Calculated properties

## monoclinic Ga3Te4I in C2, No. 5
r2SCAN+rVV10 results
atomic volume: 32.7 Å³ per atom

## tetragonal FePd2Ag in P4/mmm, No. 123
r²SCAN results
largest site-resolved magnetic moment: 3.53 μ_B
magnetization: 0.00 T
spin polarization ratio at the Fermi energy (absolute value): 0.00 %
ferromagnetic stabilization energy relative to the lowest competing magnetic order: -57 meV per magnetic atom

## (100) orthorhombic Cd2InSbTe2 surface in Imm2, No. 44
r²SCAN results
surface formation energy: 0.34 J m⁻²

## In2Ge2Te in I41/amd, (118) surface
r2SCAN+rVV10 results
surface formation energy: 0.64 J m⁻²

## cubic FeIr in Pm-3m, No. 221
r²SCAN results
crystallographic density Dx: 15.41 g/cm3
crystal binding energy relative to isolated atoms: 6.09 eV/atom
density of states at the Fermi energy: 0.24 per eV per atom

## CaPd6TiSe2S6 in R-3, (0001) surface
r²SCAN results
remark: perhaps lowered by a distortion
surface formation energy: 0.60 J m⁻²

## monoclinic In2NbO5 in C2/c, No. 15
r²SCAN results
atomic volume: 13.2 Å³ per atom

## triclinic Ni3Pt2O7 in P-1, No. 2
r²SCAN results
rigidity modulus: 62 GPa
tensile modulus: 162 GPa

## double perovskite LiLa2TaO6
r²SCAN results
magnetic moment per atom: 0.00 Bohr magnetons per atom

## NO2 in R-3, (02-21) surface
r2SCAN+rVV10 results
remark: perhaps lowered by a distortion
surface formation energy: 0.05 J m⁻²

## orthorhombic Ba2GeO3 in Pnma, No. 62
r²SCAN results
ΔEf: -2.46 eV/atom

## monoclinic Nb2Rh2B3 in Cm, No. 8
r²SCAN results
crystallographic density Dx: 8.86 g/cm3
E_compound − E_competing phases: 33 meV per atom
crystal binding energy relative to isolated atoms: 6.70 eV/atom
density of states at the Fermi energy: 0.26 per eV per atom

## orthorhombic elemental iodine in Cmce, No. 64
r2SCAN+rVV10 results
ΔEf: 0.00 eV/atom

## FeSbO4 in P21/c
r2SCAN+U results
crystallographic density Dx: 6.01 g/cm3
E_compound − E_competing phases: -81 meV per atom
measured: FeSbO4 (rutile, P42/mnm): density = 6 g/cm³ (powder)

## ZrTi2Fe2Rh3Sn3 in Imm2
r²SCAN results
rigidity modulus: 61 GPa
tensile modulus: 161 GPa

## monoclinic GeSi2N4 in P21/m, No. 11
r2SCAN+rVV10 results
ΔEf: -0.96 eV/atom

## cubic IrAl2 in Fm-3m, No. 225
r²SCAN results
rigidity modulus: 45 GPa
tensile modulus: 124 GPa

## orthorhombic Ba2CuO3 in Immm, No. 71
r2SCAN+U results
ΔEf: -2.25 eV/atom

## SrNb in P-3m1
r²SCAN results
remark: the magnetic order is undecided
largest site-resolved magnetic moment: 0.28 μ_B
magnetization: 0.00 T
spin polarization ratio at the Fermi energy (absolute value): 10 %

## HgZn2O3 in P21
r2SCAN+rVV10 results
ΔEf: -1.24 eV/atom

## BiTi2O5 in P-1
r2SCAN+U+rVV10 results
crystallographic density Dx: 6.25 g/cm3
E_compound − E_competing phases: 59 meV per atom
density of states at the Fermi energy: 0.11 per eV per atom

## wurtzite InAs in P63mc
r2SCAN+rVV10 results
theoretical lowest direct bandgap: 0.18 eV
measured: InAs (wurtzite, P63mc): band gap = 0.48 eV (nanostructure, 10 K, polarized photocurrent spectroscopy)

## tetragonal YSc2Ge in P42/n, No. 86
r²SCAN results
crystallographic density Dx: 4.39 g/cm3
E_compound − E_competing phases: 122 meV per atom
crystal binding energy relative to isolated atoms: 4.53 eV/atom
density of states at the Fermi energy: 0.75 per eV per atom

## cubic lead diselenide in Pa-3, No. 205
r2SCAN with spin-orbit coupling results
band gap calculated with r2SCAN including spin-orbit coupling: 0.12 eV

## BiInNbTe5 in P-1
r2SCAN+rVV10 results
crystallographic density Dx: 6.59 g/cm3
E_compound − E_competing phases: 29 meV per atom
crystal binding energy relative to isolated atoms: 3.45 eV/atom
density of states at the Fermi energy: 0.12 per eV per atom

## monoclinic AlZr3N5 in C2/m, No. 12
r2SCAN+rVV10 results
crystallographic density Dx: 5.39 g/cm3
E_compound − E_competing phases: 46 meV per atom
crystal binding energy relative to isolated atoms: 6.86 eV/atom

## orthorhombic Co2NiPt in Ama2, No. 40
r²SCAN results
magnetic moment per atom: 1.29 Bohr magnetons per atom

## orthorhombic TlSn2Sb in Pmmn, No. 59
r2SCAN+rVV10 results
crystallographic density Dx: 6.49 g/cm3
E_compound − E_competing phases: 105 meV per atom
crystal binding energy relative to isolated atoms: 2.94 eV/atom
density of states at the Fermi energy: 0.07 per eV per atom

## MgPdTe in P-43m
r2SCAN+rVV10 results
ΔEf: -0.69 eV/atom

## triclinic LiLa2YHfTiO9 in P-1, No. 2
r²SCAN results
ΔEf: -3.57 eV/atom

## (10-14) rhombohedral Zn2AuInO4 surface in R-3m, No. 166
r²SCAN results
valence band maximum below the vacuum level: 4.89 eV

## MgSb2S4 in C2/m
r2SCAN+rVV10 results
compression modulus: 27 GPa